PBE+D3 run on In2GaAlSe6 [Cm, No. 8] finished: hole effective mass (harmonic mean over directions) = 0.766 m_e
DFT (PBE) run on MgCd2ZnTe4 [P3m1, No. 156] finished: hole effective mass (harmonic mean over directions) = 0.244 m_e
PBE+U run on EuMoC4 [Pbam, No. 55] finished: length of lattice vector a = 7.864 Å, lattice parameter b = 11.95 Å, unit-cell edge length c = 3.108 Å
DFT (PBE) run on ScRuZn2 [Fm-3m, No. 225] finished: lowest ω_opt(Γ) (< 0 if imaginary) = 130.9 1/cm
DFT (PBE) run on RuFeCTe [Pmn21] finished: N(E) within ~0.2 eV of E_F = 0.743 states/eV per atom, largest single-site spin moment (m_max) = 1.454 μ_B
DFT-LDA run on Sn2Ge3Pb3 [Pm, No. 6] finished: E_f = 0.2 eV atom⁻¹
optB88-vdW run on Al3B5N8 [C2, No. 5], (100) in-plane biaxial strain of +3% finished: theoretical band gap = 2.9 eV
HSE06@PBE run on β-lithium phosphate, (100) in-plane biaxial strain of -0.75% finished: theoretical band gap = 7.8 eV [measured: unstrained Li3PO4 (Pnma): optical gap = 8.37 eV (single crystal, 78 K, optical absorption edge at K = 100 cm-1)]
DFT (PBE) run on Y2GaScN4 [P3m1], at 3 GPa finished: volume per atom = 15 Å^3/atom
DFT (PBE) run on ordered Ga0.5Al0.5N [P3m1, No. 156] finished: hole effective mass (harmonic mean over directions) = 0.682 m_e
DFT (PBEsol) run on YScInN3 [Imm2, No. 44], biaxially strained by -2.4% in the (001) plane, cell otherwise fixed finished: mean nearest-neighbour distance = 2.249 Å, shortest Y–neighbor distance in the first coordination shell = 2.291 Å, longest Y–X distance (X = first-shell neighbor) = 2.344 Å
HSE06@PBE run on H3TeCCl3 [P21/c, No. 14], uniaxial strain ε = +2% along [010] finished: theoretical band gap = 3.9 eV
HSE06@PBE run on GeSb2Se2Te2, 2D slab (remark: doubtful) finished: IP = 4.7 eV
SevenNet-0 (machine-learned potential) run on KScTi2O6 [Amm2, No. 38] (remark: without LO-TO splitting) finished: maximum zone-center phonon frequency (no LO-TO splitting) = 744 1/cm
r2SCAN meta-GGA run on rhombohedral LaCuO3 finished: length of lattice vector a = 5.496 Å, unit-cell edge length c = 13.16 Å, density ρ = 7.247 g cm⁻³, mean nearest-neighbour distance = 2.053 Å, smallest separation between any copper atom and another atom = 1.949 Å [measured: a = 5.499, c = 13.217 Å (diffraction)]
DFT (PBE) run on GeSi2N4 [Pm], -2.4% biaxial strain in the (100) plane finished: conduction-band effective mass = 0.42 m_e
DFT (PBEsol) run on Nb2VN3 [Immm, No. 71], at a pressure of 3 GPa finished: length of lattice vector a = 3.019 Å, lattice parameter b = 4.295 Å, unit-cell edge length c = 9.073 Å, density ρ = 7.868 g cm⁻³, mean nearest-neighbour distance = 2.109 Å
DFT (PBEsol) run on AgNa7O4 [R-3m, No. 166] finished: theoretical band gap = 0.9 eV
DFT-LDA run on PbSi3C [C2/m, No. 12], at a pressure of 2 GPa finished: volume per atom = 17 Å^3/atom
PBE+D3(BJ) run on Ga4TeSe2S [P3m1, No. 156], P3m1 configuration, 0% heteroatomic pairs finished: configurational energy relative to the ordered P3m1 structure containing 25% unlike pairs = 0.248 meV per atom
DFT (PBEsol) run on ordered Hf0.5Zr0.5Si [Pmc21, No. 26] (remark: doubtful: it includes the strain energy of another functional's geometry) finished: E_f = -1.0 eV atom⁻¹
DFT (PBEsol) run on In3Al4P3As4 [R3m, No. 160] finished: conduction-band effective mass = 0.09 m_e
AM05 run on MgHg3Ge2Se8 [C2], -0.8% biaxial strain in the (001) plane finished: theoretical band gap = 0.5 eV
DFT (PBEsol) run on tetragonal germanium dioxide, rutile-type starting structure finished: E_f = -1.6 eV atom⁻¹ [measured: formation enthalpy = -2.004 eV/atom (298.15 K)]
DFT (PBE) run on InCu7O4 [P2/m, No. 10] finished: theoretical band gap = 0.0 eV
rev-vdW-DF2 run on ordered GeS0.25Te0.75 [Pm, No. 6], (010) in-plane biaxial strain of +4.5% finished: ⟨σ_∥⟩ (tension positive) = 1.464 GPa
r2SCAN meta-GGA run on LuAl2GaO6 [R3] (remark: without LO-TO splitting) finished: maximum zone-center phonon frequency (no LO-TO splitting) = 721 1/cm
PET-MAD-S 1.6 (machine-learned potential) run on Bi2TiCrO8 [I-4] finished: lowest ω_opt(Γ) (< 0 if imaginary) = 59.81 1/cm
r2SCAN meta-GGA run on Nb2Se5 [Cmmm] (remark: doubtful) finished: DOS(E_F) = 0.801 states/eV per atom
DFT (PBE) run on CaPd2As2 [I4/mmm, No. 139], (001) in-plane biaxial strain of +2% finished: N(E) within ~0.2 eV of E_F = 0.392 states/eV per atom, ΔE vs. the undeformed cell = 3.993 meV per atom, ⟨σ_∥⟩ (tension positive) = 1.642 GPa
MACE-MPA-0 (machine-learned potential) run on Ba2PSbO6 [Fm-3m, No. 225] finished: volume per atom = 14 Å^3/atom
HSE06@PBE run on MgZn2Te3 [P-4m2] finished: theoretical band gap = 2.4 eV